1. monoclinic PbGeSiN₄ [Pm]: PET-OMAD-S+D3(BJ) (machine-learned potential) bulk modulus B_0 146 GPa
2. tetragonal BaSrHf₂O₆ [P4/mmm]: PBE bulk modulus B_0 161 GPa
3. tetragonal BaSrAs [I4/mmm]: SevenNet-l3i5 (machine-learned potential) bulk modulus B_0 23 GPa
4. hexagonal WMoRu₆ [P-6m2]: MACE-MPA-0 (machine-learned potential) bulk modulus B_0 323 GPa
5. cubic MgHfAgTl [F-43m]: PBE bulk modulus B_0 79 GPa
6. tetragonal Mg₅ZnO₆ [P4/mmm]: PBEsol bulk modulus B_0 165 GPa
7. W2MoCrN4 [P-3m1]: MACE-MPA-0 (machine-learned potential) bulk modulus B_0 409 GPa
8. FeCoSn2 [P21]: SevenNet-l3i5 (machine-learned potential) bulk modulus B_0 144 GPa
9. monoclinic Ga₅AlN₆ [Cm]: PET-OMAD-S (machine-learned potential) bulk modulus B_0 185 GPa
10. tetragonal Ag₂Ga₃Al₃ [P-4m2]: PET-MAD-S 1.6 (machine-learned potential) bulk modulus B_0 82 GPa
11. trigonal Hg₂Mg₄Se₃Te₃ [P3m1]: PET-MAD-S 1.6 (machine-learned potential) bulk modulus B_0 42 GPa
12. orthorhombic TiPtNi₂Si₈ [Cmmm]: PET-OMat-S (machine-learned potential) bulk modulus B_0 131 GPa
13. tetragonal Cu₂HgPbTe₄ [I-42m]: PET-MAD-S 1.6 (machine-learned potential) bulk modulus B_0 44 GPa
14. rhombohedral PtCoNi₂ [R3m]: EAM (force field) bulk modulus B_0 180 GPa
15. Co3Ni4Fe [P2/m]: EAM (force field) bulk modulus B_0 171 GPa
16. monoclinic Zn₂GeSiN₄ [Pc]: PET-OMat-S (machine-learned potential) bulk modulus B_0 176 GPa
17. Ga5AlN5P [Cm]: SevenNet-l3i5 (machine-learned potential) bulk modulus B_0 135 GPa
18. trigonal Hg₂Cd₄Se₃Te₃ [P3m1]: r2SCAN+D3(BJ) bulk modulus B_0 47 GPa
19. hexagonal TiFe₆Si₆ [P6/mmm]: PET-OMat-S (machine-learned potential) bulk modulus B_0 178 GPa
20. Sr2ScTaO6 [C2/m]: SevenNet-0+D3(BJ) (machine-learned potential) bulk modulus B_0 152 GPa
21. rhombohedral SnSiO₄ [R-3m]: SevenNet-0+D3(BJ) (machine-learned potential) bulk modulus B_0 101 GPa
22. B1 ZnO: PBE+U bulk modulus B_0 169 GPa [measured: bulk modulus = 202.5 GPa (powder, 300 K, high-pressure X-ray diffraction)]
23. tetragonal Mg₃ZnSe₄ [P4/mmm]: LDA bulk modulus B_0 73 GPa
24. orthorhombic GeSi₇ [Pmm2]: r2SCAN bulk modulus B_0 94 GPa
25. Pd [Fm-3m]: r2SCAN bulk modulus B_0 188 GPa [measured: bulk modulus = 182 GPa (293 K)]
26. SnSi4C5 [R3m]: MACE-MPA-0 (machine-learned potential) bulk modulus B_0 190 GPa
27. rhombohedral Co₂Ni₂Cu [R3m]: EAM (force field) bulk modulus B_0 164 GPa
28. B1 ZnTe: PBE bulk modulus B_0 56 GPa [measured: ZnTe (zincblende, F-43m): bulk modulus = 51 GPa]
29. monoclinic HfNbO₄ [P2₁]: MACE-MPA-0 (machine-learned potential) bulk modulus B_0 216 GPa
30. Ba2CuSe3 [P-6]: SevenNet-l3i5 (machine-learned potential) bulk modulus B_0 26 GPa
31. GaAlP2 [P-4m2]: PET-OMAD-S (machine-learned potential) bulk modulus B_0 80 GPa
32. cubic MnZn₃ [Pm-3m]: PBEsol (remark: not the ground state) bulk modulus B_0 103 GPa